Computed values

Within r2SCAN, La3Pt2 (R-3) is found to have a mass density of 9.597 g cm⁻³, an average nearest-neighbor distance of 3.003 Å, a length of lattice vector a of 9.137 Å, a unit cell dimension c of 17.38 Å and an average nearest-neighbor distance at the 9-coordinate Pt site of 3.145 Å.
Within PBE, Hg4PTe2Br (Pmm2) is found to have a mass density of 6.937 g cm⁻³, an average nearest-neighbor distance of 2.656 Å, a length of lattice vector a of 4.560 Å, a unit-cell parameter b of 9.508 Å, a unit cell dimension c of 6.450 Å and a Hg-site bond distance averaged over the first neighbor shell of 2.682 Å.
Within PBE, Cu3Au-type ZnPt₃ is found to have a mass density of 17.82 g cm⁻³, an average nearest-neighbor distance of 2.778 Å, a length of lattice vector a of 3.928 Å and an average nearest-neighbor distance at the 12-coordinate Zn site of 2.778 Å. In experiments on it, a = 3.893 Å (L1_2, below about 800 C).
Within PBEsol, Y₂CuO₄ (I4/mmm) is found to have a mass density of 5.998 g cm⁻³, an average nearest-neighbor distance of 2.092 Å, a length of lattice vector a of 3.826 Å, a unit cell dimension c of 11.55 Å and an average nearest-neighbor distance at the 4-coordinate Cu site of 1.913 Å. In the lab, it shows a = 3.86, c = 11.72 Å (powder, X-ray diffraction).
pyrite-type ruthenium(IV) sulfide was studied in PBEsol, where its mass density equals 6.313 g cm⁻³, its average nearest-neighbor distance equals 2.244 Å, its length of lattice vector a equals 5.581 Å and its average nearest-neighbor distance at the 4-coordinate S site equals 2.301 Å. Experiment gives RuS2 (Pa-3) a density of 6.248 g/cm³ (laurite, X-ray density) and a = 5.58 Å (pyrite).
GdFe₂Sb₂ (I4/mmm) was studied in PBE, where its mass density equals 8.055 g cm⁻³, its average nearest-neighbor distance equals 2.754 Å, its length of lattice vector a equals 3.922 Å, its unit cell dimension c equals 13.74 Å and its average nearest-neighbor distance at the 8-coordinate Gd site equals 3.242 Å.
L12 YPd₃ was studied in PBEsol, where its mass density equals 10.13 g cm⁻³, its average nearest-neighbor distance equals 2.871 Å, its length of lattice vector a equals 4.060 Å and its average nearest-neighbor distance at the 12-coordinate Pd site equals 2.871 Å. In experiments on YPd3 (Pm-3m), a = 4.074 Å (AuCu3 I type (L1_2)).
Within r2SCAN, Cs₂Se (dicesium selenide) (Pnma) (initial structure: Pnma) is found to have a mass density of 4.247 g cm⁻³, an average nearest-neighbor distance of 3.578 Å, a length of lattice vector a of 8.918 Å, a unit-cell parameter b of 5.560 Å, a unit cell dimension c of 10.88 Å and a minimum nearest-neighbour distance for Cs of 3.535 Å. Measurements on Cs2Se (phase not stated) find a density of 4.39 g/cm³ (pycnometric).
Within PBEsol, Zn₂SeS (P-4m2) is found to have a mass density of 4.850 g cm⁻³, an average nearest-neighbor distance of 2.357 Å, a length of lattice vector a of 3.883 Å, a unit cell dimension c of 5.490 Å and an average nearest-neighbor distance at the 4-coordinate Zn site of 2.378 Å.
Within LDA, Ag₂Cu₂PBr (P4mm) is found to have a mass density of 7.264 g cm⁻³, an average nearest-neighbor distance of 2.442 Å, a length of lattice vector a of 3.719 Å, a unit cell dimension c of 7.499 Å and a Br-site bond distance averaged over the first neighbor shell of 2.586 Å.
Within PBEsol, CaMg₂AsBi (P3m1) is found to have a mass density of 4.742 g cm⁻³, an average nearest-neighbor distance of 2.816 Å, a length of lattice vector a of 4.534 Å, a unit cell dimension c of 7.329 Å and an average nearest-neighbor distance at the 7-coordinate As site of 2.891 Å.
Within PBE, AlIn (R-3m) is found to have a mass density of 5.283 g cm⁻³, an average nearest-neighbor distance of 3.107 Å, a length of lattice vector a of 3.213 Å, a unit cell dimension c of 14.95 Å and a minimum nearest-neighbour distance for In of 3.107 Å.
Within r2SCAN+D3(BJ), Te (tellurium) (P3₂21) is found to have a mass density of 5.672 g cm⁻³, an average nearest-neighbor distance of 2.763 Å, a length of lattice vector a of 8.404 Å, a unit cell dimension c of 5.497 Å and an average nearest-neighbor distance at the 2-coordinate Te site of 2.763 Å. When Te (hexagonal-rhombohedral, P3121) is measured, the density is 6.24 g/cm³ (293 K).
SnZr₂CGe₂ (P3m1) was studied in rev-vdW-DF2, where its mass density equals 5.833 g cm⁻³, its average nearest-neighbor distance equals 2.444 Å, its length of lattice vector a equals 3.302 Å, its unit cell dimension c equals 13.82 Å and its Zr-site bond distance averaged over the first neighbor shell equals 2.540 Å.
Within PBEsol, Ca₅OS₄ (I4/mmm) is found to have a mass density of 2.742 g cm⁻³, an average nearest-neighbor distance of 2.619 Å, a length of lattice vector a of 3.915 Å, a unit cell dimension c of 27.23 Å and a Ca-site bond distance averaged over the first neighbor shell of 2.728 Å.
FeIrNi (Imm2) was studied in PBEsol (remark: not the ground state; doubtful), where its mass density equals 14.75 g cm⁻³, its average nearest-neighbor distance equals 2.491 Å, its length of lattice vector a equals 2.600 Å, its unit-cell parameter b equals 3.522 Å, its unit cell dimension c equals 7.543 Å and its average nearest-neighbor distance at the 12-coordinate Ir site equals 2.535 Å.
Within PBEsol, L11 NiCu is found to have a mass density of 9.451 g cm⁻³, an average nearest-neighbor distance of 2.470 Å, a length of lattice vector a of 2.470 Å, a unit cell dimension c of 12.19 Å and a minimum nearest-neighbour distance for Ni of 2.470 Å.
B4 magnesium selenide was studied in PBEsol, where its mass density equals 3.280 g cm⁻³, its average nearest-neighbor distance equals 2.569 Å, its length of lattice vector a equals 4.220 Å, its unit cell dimension c equals 6.781 Å and its average nearest-neighbor distance at the 4-coordinate Se site equals 2.571 Å. Measurements on it find a = 4.145, c = 6.723 Å (hexagonal). Measurements on MgSe (rock salt, Fm-3m) find a density of 4.21 g/cm³.
LiS (dilithium disulfide) (P6₃/mmc) was studied in PBEsol, where its mass density equals 2.048 g cm⁻³, its average nearest-neighbor distance equals 2.355 Å, its length of lattice vector a equals 3.938 Å, its unit cell dimension c equals 9.421 Å and its S-site bond distance averaged over the first neighbor shell equals 2.148 Å.
Nb2HfCN2 (I4/mmm) was studied in PBE, where its mass density equals 9.898 g cm⁻³, its average nearest-neighbor distance equals 2.223 Å, its length of lattice vector a equals 3.183 Å, its unit cell dimension c equals 13.39 Å and its average nearest-neighbor distance at the 6-coordinate Nb site equals 2.244 Å.
Zr₃HfO₈ (Pmm2) was studied in PBEsol, where its mass density equals 7.285 g cm⁻³, its average nearest-neighbor distance equals 2.070 Å, its length of lattice vector a equals 3.579 Å, its unit-cell parameter b equals 7.155 Å, its unit cell dimension c equals 5.165 Å and its average nearest-neighbor distance at the 4-coordinate Hf site equals 2.062 Å.
Within PBEsol, 4H-strontium manganese trioxide (P6₃/mmc) (remark: not the ground state) is found to have a mass density of 5.486 g cm⁻³, an average nearest-neighbor distance of 2.048 Å, a length of lattice vector a of 5.423 Å, a unit cell dimension c of 9.060 Å and a minimum nearest-neighbour distance for Mn of 1.873 Å. In experiments on it, a = 5.468, c = 9.105 Å (hexagonal, powder, XRD).
H₂S (dihydrogen sulfide) (P4₂nm) was studied in r2SCAN+D3(BJ), where its mass density equals 1.324 g cm⁻³, its average nearest-neighbor distance equals 1.351 Å, its length of lattice vector a equals 4.601 Å, its unit cell dimension c equals 4.038 Å and its average nearest-neighbor distance at the 2-coordinate S site equals 1.351 Å. When H2S (phase not stated) is measured, the density is 1.12 g/cm³ (187.6 K, solid at melting point).
Within LDA, B2 WMo (Pm-3m) is found to have a mass density of 15.30 g cm⁻³, an average nearest-neighbor distance of 2.702 Å, a length of lattice vector a of 3.120 Å and a minimum nearest-neighbour distance for W of 2.702 Å.